DFT results

Formula	Space group	Theory	Remark	Result	measured
RbYHgS3	Cmcm	HSE06	-	calculated smallest valence-to-conduction band separation at the same k-point 2.96 eV; calculated SOC-corrected band gap 2.93 eV; calculated direct band gap with SOC 2.93 eV	-
Cs₂TcBr₅F	I4mm	HSE06	-	calculated smallest valence-to-conduction band separation at the same k-point 2.96 eV	-
Sr₂CaRh₃O₈	R3m	HSE06	-	calculated smallest valence-to-conduction band separation at the same k-point 0.23 eV	-
Ho4Si2O7S3	I41/amd	HSE06	4f levels left out	calculated smallest valence-to-conduction band separation at the same k-point 3.62 eV	-
Rb2KH3	Immm	HSE06	-	calculated smallest valence-to-conduction band separation at the same k-point 4.05 eV; calculated SOC-corrected band gap 4.05 eV	-
IrTe₆Cl₃	R-3c	HSE06	-	calculated smallest valence-to-conduction band separation at the same k-point 2.00 eV; calculated SOC-corrected band gap 1.29 eV; calculated direct band gap with SOC 1.50 eV	-
Cs3Na2I3Br2	I4/mmm	HSE06	-	calculated smallest valence-to-conduction band separation at the same k-point 4.65 eV; calculated SOC-corrected band gap 4.31 eV; calculated direct band gap with SOC 4.31 eV	-
CsCdInCl6	P312	HSE06	-	calculated smallest valence-to-conduction band separation at the same k-point 5.10 eV; calculated SOC-corrected band gap 5.08 eV	-
Sb₂XeF₁₂	P2₁	HSE06	-	calculated smallest valence-to-conduction band separation at the same k-point 4.69 eV; calculated SOC-corrected band gap 4.42 eV; calculated direct band gap with SOC 4.44 eV	-
(HNO3)(XeF2)	Pnma	HSE06	-	calculated smallest valence-to-conduction band separation at the same k-point 4.72 eV; calculated SOC-corrected band gap 4.58 eV; calculated direct band gap with SOC 4.58 eV	-
C-type chromium metaphosphate	Cc	r2SCAN+U	-	calculated smallest valence-to-conduction band separation at the same k-point 3.58 eV	-
CaEu(CN2)Br2	Cm	HSE06	-	calculated smallest valence-to-conduction band separation at the same k-point 3.35 eV	-
cobalt aluminate	P3m1	HSE06	-	calculated smallest valence-to-conduction band separation at the same k-point 4.45 eV	CoAl2O4 (Fd-3m): band gap = 3.9 eV (powder, nanostructure, diffuse reflectance)
PbBiO(PO₄)	P-1	HSE06	-	calculated smallest valence-to-conduction band separation at the same k-point 4.81 eV; calculated SOC-corrected band gap 4.36 eV; calculated direct band gap with SOC 4.45 eV	-
Ag2HgSiSe3S	Cm	HSE06	-	calculated smallest valence-to-conduction band separation at the same k-point 1.28 eV; calculated SOC-corrected band gap 1.20 eV; calculated direct band gap with SOC 1.25 eV	-
KBaUCl6	P-31c	HSE06	-	calculated smallest valence-to-conduction band separation at the same k-point 3.22 eV	-
Sr₂ZnRhO₅	Cmc2₁	HSE06	-	calculated smallest valence-to-conduction band separation at the same k-point 1.56 eV	-
orthorhombic L-cysteine (C₃H₇NO₂S)	-	HSE06	-	calculated smallest valence-to-conduction band separation at the same k-point 6.20 eV; calculated SOC-corrected band gap 6.16 eV	optical gap = 4.62 eV (powder, UV transmission in KBr pellet)
FrIBr₆	C2/m	HSE06	-	calculated smallest valence-to-conduction band separation at the same k-point 1.85 eV; calculated SOC-corrected band gap 1.71 eV; calculated direct band gap with SOC 1.71 eV	-
SrCe₄S₈	C2/m	HSE06	-	calculated smallest valence-to-conduction band separation at the same k-point 1.11 eV	-
Tl₃YbS₃	P2₁/m	r2SCAN+rVV10	-	calculated smallest valence-to-conduction band separation at the same k-point 0.16 eV; calculated SOC-corrected band gap 0.05 eV	-
Ba2ThUS6	P21/c	HSE06	-	calculated smallest valence-to-conduction band separation at the same k-point 2.61 eV	-
Sc(NH₃)₃Cl₃	P-1	HSE06	-	calculated smallest valence-to-conduction band separation at the same k-point 5.83 eV; calculated SOC-corrected band gap 5.79 eV	-
HoSeF	Pnma	HSE06	4f levels left out	calculated smallest valence-to-conduction band separation at the same k-point 2.88 eV	-